Calculated properties

Crystal & Space group & System & measured & Method & Net magnetic moment [μB/atom] \\
\hline
FeRu2In & R-3m, No. 166 & - & - & PBEsol & 0.00 \\
Co2Ni3Ru3 & Immm, No. 71 & - & - & PBEsol & 0.37 \\
MnFeAl2 & P4/mmm, No. 123 & +2% equibiaxial strain in (100) & unstrained MnFeAl2 (alloy, Pm-3m): saturation moment per atom = 0.4725 μB (5 K, vibrating sample magnetometry) & LDA (VWN) & 0.58 \\
HfVS2Te2 & P-3m1 & - & - & rVV10 & 0.22 \\